Simulation summary

With DFT (PBE), we obtain for Mn3Fe2Ni5 (P4/mmm) (-0.75% biaxial strain in the (001) plane) a lattice parameter a of 2.954 Å, a c of 13.77 Å, a ρ of 7.878 g/cm³, a mean nearest-neighbour distance of 2.494 Å, a shortest Ni–neighbor distance in the first coordination shell of 2.450 Å and a longest Ni bond length in the first coordination shell of 2.954 Å.
Calculations on trigonal In6NP3Sb2 (P3m1) with DFT (PBE) yield a DOS within ~0.4 eV of EF of 0.097 states/eV per atom.
Experiment gives KCl (Fm-3m) a shear modulus of 9.4 GPa (295 K, Voigt-Reuss-Hill average of measured elastic constants), a Young's modulus of 23 GPa (polycrystal, 298 K), a C11 of 39.8 GPa (rock-salt, single crystal, 293 K), a C12 of 7 GPa (single crystal, ultrasonic) and a C44 of 6.3 GPa (300 K). With DFT (PBE), we obtain for B1 KCl a Hill shear modulus of 9.23 GPa, an isotropic Young's modulus in the Voigt–Reuss–Hill (VRH) scheme of 23.28 GPa, an elastic tensor component C11 of 36.16 GPa, an elastic tensor component C12 of 6.33 GPa and an elastic tensor component C44 of 6.62 GPa.
Calculations on orthorhombic VTi3O8 (C222) with DFT (PBE) yield a mean atomic volume of 11.5 Å3/atom.
With PET-OMat-S (machine-learned potential), we obtain for cubic Ag2AuIn (Fm-3m) an elastic tensor component C11 of 82.47 GPa, an elastic tensor component C12 of 92.08 GPa and an elastic tensor component C44 of 44.73 GPa.
With r2SCAN meta-GGA, we obtain for tetragonal Zr3HfO8 (P4/mmm) (at 4.5 GPa) an electron effective mass of 0.89 m_0.
With DFT-LDA, we obtain for In2Ga3As5 (I-4m2) a mean atomic volume of 24.3 Å3/atom.
Calculations on tetragonal PtRu2 (I4/mmm) with MACE-MPA-0 (machine-learned potential) yield a mean atomic volume of 14.6 Å3/atom.
With DFT (PBE), we obtain for cubic SnAsF (F-43m) (at 3 GPa) a calculated bandgap of 0.00 eV.
Calculations on a 2D slab of Sn2S3Se with r2SCAN meta-GGA yield an electron affinity of 5.24 eV.
Calculations on SiGe (Pmma) (-1% biaxial strain in the (100) plane) with DFT (PBE) yield a lowest optical-branch frequency at the BZ center (negative for an imaginary mode) of 95.74 1/cm.
With DFT (PBE), we obtain for trigonal HfW2N3 (P-3m1) a mean atomic volume of 10.7 Å3/atom.
With MACE-MPA-0+D3(BJ) (machine-learned potential), we obtain for rhombohedral InGa2Al2N5 (R3m) an elastic tensor component C44 of 74.08 GPa, a Poisson's ratio from the Hill-averaged bulk and shear moduli of 0.278, a Vickers hardness predicted by an empirical model of 13.56 GPa, a longitudinal wave velocity of the polycrystalline aggregate of 7.386 km s⁻¹, a speed of sound (shear waves, polycrystal) of 4.098 km s⁻¹ and a Debye temperature from elastic constants of 597.8 K.
Calculations on orthorhombic CdGa2Bi2 (Cmmm) with DFT-LDA (remark: doubtful: it includes the strain energy of another functional's geometry) yield a ΔEf of 0.18 eV per atom.
With WC, we obtain for Ga3AlN2P2 (Cm) (+0.75% shear strain between [010] and [100]) a DOS within ~0.2 eV of EF of 0.087 states/eV per atom, an energy relative to the unstrained structure of 0.123 meV per atom and a shear stress τ of 0.334 GPa.
Calculations on HfZr5N6 (C2/m) with DFT (PBEsol) yield a shortest Zr–neighbor distance in the first coordination shell of 2.270 Å and a longest Zr bond length in the first coordination shell of 2.306 Å.